First-principles data

| formula | symmetry | system | method | theoretical bandgap [eV] | lab value |
|---|---|---|---|---|---|
| Ba$_{2}$P | Pnnm | - | HSE12s | 0.00 | - |
| Ti$_{2}$Ta$_{2}$CN$_{3}$ | Pm | - | PBEsol+DMFT | 0.00 | - |
| Cd$_{5}$MgS$_{6}$ | R3 | - | hybrid DFT (HSE06) | 2.54 | - |
| GaLiC | F$\bar{4}$3m | - | hybrid DFT (HSE06) | 1.67 | - |
| SnSc$_{2}$As | R$\bar{3}$m | - | hybrid DFT (HSE06) | 0.00 | - |
| GaInAg$_{2}$Se$_{2}$Te$_{2}$ | C2 | (001) in-plane biaxial strain of +3%, no out-of-plane cell relaxation | DFT (r2SCAN) | 0.51 | - |
| AlInAg$_{2}$Zn$_{2}$Zr$_{2}$ | P$\bar{4}$m2 | - | hybrid DFT (HSE06) | 0.00 | - |
| Cd$_{2}$MgS$_{2}$Se | Imm2 | P = 1 GPa | DFT (LDA) | 1.38 | - |
| TaRbF$_{6}$ | Fm$\bar{3}$m | +2% strain applied along the [001] axis | DFT (LDA) | 6.61 | - |
| Al$_{5}$Pd | I4/mcm | - | HSEsol | 0.00 | - |
| Zn2SnS4 | I-4 | on the lattice of Zn2SnSe4 | DFT (r2SCAN) | 1.61 | - |
| SSe$_{2}$ | P4$_{1}$2$_{1}$2 | - | hybrid DFT (HSE06) | 1.28 | - |
| GaAlAs2Sb4 | Cm | - | SCAN+rVV10 | 0.00 | - |
| PdSe2 | Pbca | +2% uniaxial strain along [100], other dimensions held | DFT (r2SCAN) | 0.00 | unstrained PdSe2 (layered pentagonal, Pbca): band gap = 0.5 eV (optical transmission and reflection) |
| Ga$_{3}$AlFe$_{4}$Ge$_{4}$ | I4mm | - | hybrid DFT (HSE06) | 0.00 | - |
| CuF$_{3}$ | C2/m | -2.4% (001) biaxial strain | r²SCAN+rVV10 | 1.73 | - |